Simulation summary

| Compound | Symmetry | System | Functional | Remark | Result | observed |
|---|---|---|---|---|---|---|
| Zr3Nb3Ir2 | Pmm2 | [100], [001] shear strain component = +1.12% | LDA | - | density of states within about 0.2 eV of the Fermi level 0.853 states/eV per atom | - |
| Lu2O | P-3m1 | - | PBEsol | - | elastic Debye temperature 273.8 K | - |
| C10H10Cl4N2Pt | C2/m | external pressure of 1.5 GPa | r2SCAN+D3(BJ) | - | volume 10.7 Å³/atom | C10H10Cl4N2Pt (C2/m) at ambient pressure: volume 11.74 Å³/atom (173 K, diffraction) |
| Ga6IrTeSe | P-62m | - | r²SCAN | - | volume 20.1 Å³/atom | - |
| Mg2PbHg4Se7 | R3m | - | LDA | doubtful: it includes the strain energy of another functional's geometry | formation energy -0.49 eV/atom | - |
| HfNbSeTe3 | Pm | - | HSE06 | - | calculated band gap 0.00 eV | - |
| Sr2PbO2S2 | C2/m | - | WC | doubtful: it includes the strain energy of another functional's geometry | formation energy -1.73 eV/atom | - |
| KInF3 | R3 | - | WC | - | formation energy -2.57 eV/atom | - |